When BiMn3O8 (R-3m) is calculated with DFT (PBE), the V/N is 13.1 Å3/atom.

When rock-salt GaN (Fm-3m) is calculated with hybrid DFT (HSE06), the computed VBM–CBM gap is 1.89 eV. Experimentally, GaN (wurtzite, P63mc) has a band gap of 3.39 eV (298 K).

When Ga2InYO6 (R3) is calculated with MACE-MPA-0 (machine-learned potential), the lowest zone-centre optic mode frequency (negative when imaginary) is 136.8 cm⁻¹.

When Pb3Ga (Fm-3m) is calculated with DFT (r2SCAN), the V/N is 28.5 Å3/atom.

When InScY6N8 (C2/m) (under biaxial strain of -1% in the (001) plane) is calculated with DFT (PBEsol), the direction-averaged hole mass mh (harmonic mean) is 0.504 mₑ, the energy relative to the unstrained structure is 3.424 meV per atom and the average in-plane stress (tensile positive) is -3.923 GPa.

We ran DFT (LDA) on Ga2NP (R3m) (-0.8% uniaxial strain along [0001]) and found that its density of states within about 0.2 eV of the Fermi energy is 0.071 states/eV per atom, its energy relative to the unstrained structure is 0.622 meV per atom and its tension-positive uniaxial stress is -1.829 GPa.

We ran PBE+D3(BJ) on Ti2SSe3 (P3m1) and found that its E_f is -1.19 eV per atom.

We ran PET-OMat-S (machine-learned potential) on MoNb2TiN4 (P-3m1) (under biaxial strain of -0.5% in the (0001) plane) and found that its energy relative to the unstrained structure is 0.999 meV per atom and its average in-plane stress (tensile positive) is -3.031 GPa.

We ran DFT (PBE) on Al2CS (R-3m) (-0.5% uniaxial strain along [1-100]) and found that its cell parameter a is 3.195 Å, its unit-cell edge length c is 16.48 Å, its ρ is 3.342 g/cm3, its mean NN distance is 2.211 Å, its shortest Al–neighbor distance in the first coordination shell is 2.110 Å and its maximum first-shell Al–neighbour separation r_max is 2.120 Å.

When Bi2MnO2F5 (P-1) is calculated with PBE+U, the E_f is -2.44 eV per atom.

When TiPbBa2O6 (Fm-3m) is calculated with LAK, the computed Eg (direct) is 1.688 eV.

We ran DFT (PBEsol) on a freestanding sheet of GeBi2Te4 and found that its computed Eg (direct) is 0.671 eV.

When Nowotny–Juza lithium zinc nitride (under biaxial strain of +1.6% in the (110) plane) is calculated with PBE+D3, the V/N is 9.9 Å3/atom. Measurements on unstrained LiZnN (F-43m) find a volume of 9.67 Å³/atom (diffraction).

When GaSb3N4 (P-43m) is calculated with DFT (r2SCAN), the E_f is 0.77 eV per atom.

When NiPd2PtSi4 (Pm) (under biaxial strain of +2% in the (010) plane) is calculated with SevenNet-0 (machine-learned potential), the energy relative to the unstrained structure is 2.718 meV per atom and the average in-plane stress (tensile positive) is 1.613 GPa.

We ran GFN1-xTB (tight binding) on wurtzite gallium(III) phosphide (P63mc) and found that its lowest zone-centre optic mode frequency (negative when imaginary) is 71.85 cm⁻¹.